First-principles data

ordered Sn0.25Ge0.75O2 (space group C2/m)
functional: PBE0@PBE
calculated band-gap energy: 4.1 eV

ZnGeN2 (space group P3m1)
functional: revPBE+D3(BJ)
volume per atom: 12 Å³ per atom
observed: ZnGeN2 (Pna21): volume = 11.40 Å³/atom (diffraction)

InAg2La (space group Fm-3m), +1.5% biaxial strain in the (110) plane
functional: DFT (PBEsol)
electronic DOS in a window of about ±0.2 eV centered on the Fermi energy: 0.404 states/eV per atom
mean magnitude of the group velocity on the Fermi surface: 5.952 10⁵ m/s
strain energy per atom: 2.949 meV per atom
mean in-plane stress (negative in compression): 1.401 GPa

Ti2GeO6 (space group C222), +2.4% uniaxial strain along [100], other dimensions held
functional: DFT (PBEsol)
strain energy per atom: 3.169 meV per atom
uniaxial tensile stress (negative in compression): 2.571 GPa

W3VSe2Te6 (space group Pm)
functional: DFT (LDA)
electronic DOS in a window of about ±0.4 eV centered on the Fermi energy: 0.366 states/eV per atom

MgN2O6 (space group Pa-3)
functional: AM05
calculated band-gap energy: 3.8 eV

SiO2 (space group P6_422), -1.6% biaxial strain in the (0001) plane
functional: BKS (force field)
volume per atom: 14 Å³ per atom
observed: unstrained SiO2 (P6222): volume = 13.23 Å³/atom (diffraction)

ordered CuCl0.5I0.5 (space group R-3m)
functional: DFT (PBEsol)
mean magnitude of the group velocity on the Fermi surface: 3.275 10⁵ m/s

cubic perovskite ZnKF3 (space group Pm-3m), -2.4% uniaxial strain along [001]
functional: DFT (PBE)
density: 3.850 g/cm^3
mean nearest-neighbor separation: 2.216 angstrom
shortest F–neighbor distance in the first coordination shell: 2.014 angstrom
maximum first-shell F–neighbour separation r_max: 2.079 angstrom
⟨ε⊥⟩: 0.734 %
observed: unstrained ZnKF3 (cubic perovskite, Pm-3m): density = 4.024 g/cm³ (295 K, X-ray density)

Heusler AlRu2Ta
functional: DFT (PBEsol)
bulk modulus B0: 262 GPa

SnGe (space group F-43m)
functional: PET-MAD-S 1.6 (machine-learned potential)
arithmetic mean of the Voigt and Reuss shear moduli: 20.51 GPa
Young's modulus E in the Hill approximation: 54.05 GPa
second-order elastic constant C11: 67.65 GPa
second-order elastic constant C12: 40.29 GPa
second-order elastic constant C44: 26.91 GPa

CdHgSeTe (space group P3m1)
functional: MACE-MPA-0 (machine-learned potential)
ΔEf: -0.4 eV per atom

ordered Cd0.5Zn0.5O (space group R3m), +2% biaxial strain in the (0001) plane, other dimensions held
functional: DFT (PBE)
remark: without LO-TO splitting
highest phonon wavenumber at q = 0 (without LO–TO splitting): 486 cm^-1

W (space group Fm-3m)
functional: CHGNet 0.3.0 (machine-learned potential)
remark: doubtful: the cell is unstable against strain in DFT
second-order elastic constant C11: 305.4 GPa
second-order elastic constant C12: 320.8 GPa
second-order elastic constant C44: 56.59 GPa

SnCs2GeBr6 (space group P4/m), +2.4% biaxial strain in the (100) plane
functional: DFT (PBE)
harmonic average of the effective mass of holes over crystal directions: 0.056 m_0

rhombohedral perovskite AlBiO3, at 2.5 GPa, started as R3c
functional: DFT (PBE)
lattice parameter a: 5.394 angstrom
cell length c: 13.34 angstrom
density: 8.418 g/cm^3
mean nearest-neighbor separation: 1.983 angstrom
shortest Bi nearest-neighbor distance: 2.353 angstrom
observed: AlBiO3 (R3c) at ambient pressure: a = 5.375, c = 13.391 Å (powder); AlBiO3 (perovskite, R3c) at ambient pressure: density = 8.201 g/cm³ (from unit-cell volume)